{"compound": "wurtzite AlP", "space_group": "P63mc", "system": "at 1 GPa", "method": "PBE+D3", "remark": "without LO-TO splitting", "highest-frequency Γ mode without LO–TO splitting [cm-1]": 441}
{"compound": "orthorhombic SiSe₂", "system": "(100) biaxial strain, ε = +1.5%", "method": "rev-vdW-DF2", "remark": "without LO-TO splitting", "highest-frequency Γ mode without LO–TO splitting [cm-1]": 478, "experiment": "unstrained SiSe2 (bulk chain structure of edge-sharing tetrahedra, Ibam): highest zone-centre phonon 515 cm⁻¹ (Raman)"}
{"compound": "Cd₅HgS₆", "space_group": "P3m1, no. 156", "system": "at the lattice parameters of Cd₅HgSe₆", "method": "DFT-PBEsol", "remark": "without LO-TO splitting", "highest-frequency Γ mode without LO–TO splitting [cm-1]": 244}
{"compound": "half-Heusler TiCoSb", "system": "P = 6 GPa", "method": "DFT-PBEsol", "remark": "without LO-TO splitting", "highest-frequency Γ mode without LO–TO splitting [cm-1]": 283, "experiment": "TiCoSb (half-Heusler, F-43m) at ambient pressure: highest zone-centre phonon 264 cm⁻¹ (300 K, Raman spectroscopy)"}
{"compound": "MgHg₄Se₃Te₂", "space_group": "R3m, no. 160", "method": "PET-OMat-S (machine-learned potential)", "remark": "without LO-TO splitting", "highest-frequency Γ mode without LO–TO splitting [cm-1]": 239}
{"compound": "HfZrTaN₃", "space_group": "P3m1, no. 156", "method": "SevenNet-l3i5 (machine-learned potential)", "remark": "without LO-TO splitting", "highest-frequency Γ mode without LO–TO splitting [cm-1]": 501}
{"compound": "CuPt-ordered In₀.₅Ga₀.₅As", "system": "(0001) biaxial strain, ε = +0.5%", "method": "DFT-PBE", "remark": "without LO-TO splitting", "highest-frequency Γ mode without LO–TO splitting [cm-1]": 234}
{"compound": "WMoSTe₃", "space_group": "P3m1, no. 156", "system": "(0001) biaxial strain, ε = -2%", "method": "rev-vdW-DF2", "remark": "without LO-TO splitting", "highest-frequency Γ mode without LO–TO splitting [cm-1]": 400}
{"compound": "MnPdNi₂", "space_group": "I4/mmm, no. 139", "method": "SevenNet-0 (machine-learned potential)", "remark": "without LO-TO splitting", "highest-frequency Γ mode without LO–TO splitting [cm-1]": 225}
{"compound": "cubic Ag2O", "space_group": "Pn-3m", "method": "DFT-PBE", "remark": "without LO-TO splitting", "highest-frequency Γ mode without LO–TO splitting [cm-1]": 514, "experiment": "highest zone-centre phonon 540 cm⁻¹ (powder, 300 K, far-infrared absorption)"}
{"compound": "ordered Mg₀.₅Zn₀.₅O", "space_group": "P3m1, no. 156", "method": "DFT-PBEsol", "remark": "without LO-TO splitting", "highest-frequency Γ mode without LO–TO splitting [cm-1]": 536}
{"compound": "Ca₂Sc₂CAs₂", "space_group": "P6̄m2, no. 187", "system": "+2.4% strain applied along the [0001] axis", "method": "DFT-r2SCAN", "remark": "without LO-TO splitting", "highest-frequency Γ mode without LO–TO splitting [cm-1]": 391}
{"compound": "Mg2CdZnO4", "space_group": "Pm", "method": "MACE-MPA-0 (machine-learned potential)", "remark": "without LO-TO splitting", "highest-frequency Γ mode without LO–TO splitting [cm-1]": 542}
{"compound": "WC-type NbN", "system": "P = 5 GPa", "method": "PET-OMAD-S (machine-learned potential)", "remark": "without LO-TO splitting", "highest-frequency Γ mode without LO–TO splitting [cm-1]": 559}
{"compound": "TaW₂Ge₃Si₃", "space_group": "I4mm, no. 107", "method": "PET-OMat-S (machine-learned potential)", "remark": "without LO-TO splitting", "highest-frequency Γ mode without LO–TO splitting [cm-1]": 394}
{"compound": "CdCoSe₂", "space_group": "R3m, no. 160", "method": "PET-OMat-S (machine-learned potential)", "remark": "without LO-TO splitting", "highest-frequency Γ mode without LO–TO splitting [cm-1]": 226}